Computed values

We ran MGGAC on a (100) film of NiSiSe (ca. 8 Å thick) and found that its ionization potential is 5.0 eV.

When the (100) face of BaGa4 (I4/mmm) (13.6 Å slab) is calculated with DFT-r2SCAN, the workfunction is 3.5 eV.

When Cr_Sn in A15 V3Sn (1 out of 8) is calculated with DFT-HSE06, the electronic DOS in a window of about ±0.4 eV centered on the Fermi energy is 0.828 states/eV per atom.

We ran MGGAC on a (110) film of LaYInGa (~8 Å thick, outermost In replaced by Pb) and found that its workfunction is 3.8 eV.

When the (010) face of Fr2Na3I5 (C2/m) (9.9 Å slab) is calculated with DFT-PBEsol, the average distance from each atom to its closest neighbor is 3.183 angstrom, the z_max − z_min of the slab's atomic positions is 8.027 angstrom and the shortest nearest-neighbor distance is 2.961 angstrom.

When a sheet of InGaSTe (R3m) (1 layer) is calculated with r2SCAN+D3(BJ), the hole effective mass (harmonic mean over directions) is 0.220 m_e.

We ran r2SCAN+D4 on H_i⁰ in Ag6ZnGa (P4/mmm) (calculated in a cell of 32 atoms) and found that its electronic DOS in a window of about ±0.4 eV centered on the Fermi energy is 0.260 states/eV per atom.

When V_Ga⁰ (site 1 of 4) in Mg2Ga9Al (P4/mmm) (calculated in a cell of 24 atoms) is calculated with DFT-PBEsol, the electronic DOS in a window of about ±0.4 eV centered on the Fermi energy is 0.392 states/eV per atom.

We ran r2SCAN+rVV10 on P substituting for Ge in Ca2GaGeAs (P21/m) (1 in 6) (remark: doubtful: it includes the strain energy of another functional's geometry) and found that its substitution energy is -0.4 eV.

When the (101) surface of Pd3CuGa2 (P4/mmm) (11.7 Å film) is calculated with DFT-HSE06 (remark: doubtful: it includes the strain energy of another functional's geometry), the surface energy σ is 1.5 J/m2.

When a (110) film of Pd2AuZn (~9 Å thick, outermost Au replaced by Ag) is calculated with DFT-PBEsol, the average distance from each atom to its closest neighbor is 2.633 angstrom, the z_max − z_min of the atomic positions is 7.160 angstrom and the first-neighbor distance from a substitutional site to the film's host atoms is 2.725 angstrom.

When Sn3Sb2Se6 (P-31m) is calculated with PET-MAD-S 1.6 (machine-learned potential), the cell volume per atom is 29 Å^3/atom.

We ran DFT-HSE06 on the (001) surface of TaO2 (P21/c) (5.1 Å film) and found that its ionization potential is 5.2 eV.

When TiS2 (P-3m1) is measured, the band gap is 0.3 eV (give or take 0.1, an indirect gap, at an unstated temperature, by angle-resolved photoemission, on a nearly stoichiometric sample). When 1T-titanium(IV) sulfide is calculated with HSE06+D3(BJ), the calculated largest gap near EF is 0.580 eV and the calculated occupied-unoccupied gap is 0.580 eV.

When S_Br in RbZn2BO3Br2 (R32) (1 out of 8) is calculated with DFT-r2SCAN, the total spin magnetic moment of the cell is 1 μ_B and the largest atomic spin magnetic moment is 0.577 μ_B.

We ran HISS on a (110) film of Ti4IrCu (about 8 Å thick, with Au for the outermost Cu) and found that its calculated band-gap energy is 0.0 eV.

When a (110) film of Ba3Ca (ca. 14 Å thick) is calculated with vdW-DF3-opt1, the electronic DOS in a window of about ±0.2 eV centered on the Fermi energy is 1.546 states/eV per atom.

When the (101) face of BaY2O2 (I4/mmm) (7.7 Å slab) is calculated with rev-vdW-DF2 (remark: doubtful: it includes the strain energy of another functional's geometry), the surface energy σ is 0.7 J/m2.

We ran DFT-HSE06 on Cl_Br in RbKPdBr4 (Pmmm) (1 out of 16) and found that its calculated largest gap near EF is 2.744 eV and its calculated occupied-unoccupied gap is 2.744 eV.

When the (110) surface of MgZrIrAl (F-43m) (4.5 Å film) is calculated with HSEsol, the calculated minimum vertical band gap is 0.446 eV.

We ran DFT-HSE06 on BeAg2I4 (I-42m) and found that its cell volume per atom is 36 Å^3/atom.

When the (100) face of ScPd7As2 (I4/mmm) (8.0 Å slab) is calculated with r2SCAN+D3(BJ), the electronic DOS in a window of about ±0.2 eV centered on the Fermi energy is 0.423 states/eV per atom.

We ran DFT-HSE06 on a (10-10) film of Mg3La3PdIn2 (about 13 Å thick (on the ordered crystal's own axes)) and found that its workfunction is 3.0 eV.

We ran HISS on Bi substituting for Ti in SnB2TiO6 (R-3) (1 in 4) and found that its total spin magnetic moment of the cell is 1 μ_B and its largest atomic spin magnetic moment is 0.233 μ_B.